First-principles data

Crystal & Space group & Case & Functional & Result & experiment \\
\hline
LiMnO2 & I-42d & - & r2SCAN & average volume per atom 10.0 Å³ per atom & LiMnO2 (Pmmn): volume 9.26 Å³/atom (diffraction) \\
Dy3InN & Pm-3m & - & PBE & ρ 9.16 g/cm3; energy relative to competing phases -104 meV/atom; density of states at the Fermi energy 0.38 per eV per atom & - \\
Tl2PdF4 & P4/mmm & - & r2SCAN+rVV10 & ρ 7.07 g/cm3; energy relative to competing phases 57 meV/atom; E_coh 3.52 eV/atom & - \\
orthorhombic CoMnF₄ & Cmmm, no. 65 & element: Mn & PBEsol+U+V & mean linear-response U 5.72 eV; average metal–ligand intersite Hubbard V from linear response 1.02 eV; d character of the VBM (PBEsol+U+V) 52 % & - \\
monoclinic Cr₂O₃Cl₃ & Cc, no. 9 & - & r2SCAN+rVV10 & max. atomic moment 2.29 μ_B; μ0M 0.00 T; energetic preference for ferromagnetism over the lowest-lying alternative ordering -6 meV per magnetic atom & - \\
MgIn2S4 & P3m1 & - & r2SCAN & energy relative to competing phases 80 meV/atom & - \\
cubic calcium pernitride & Pa3̄, no. 205 & - & r2SCAN+rVV10 & max. atomic moment 0.35 μ_B; μ0M 0.00 T; energetic preference for ferromagnetism over the lowest-lying alternative ordering -30.3 meV per magnetic atom & - \\
hexagonal KSnP & P6₃mc, no. 186 & - & HSEsol & net magnetization 0.00 Bohr magnetons per atom & - \\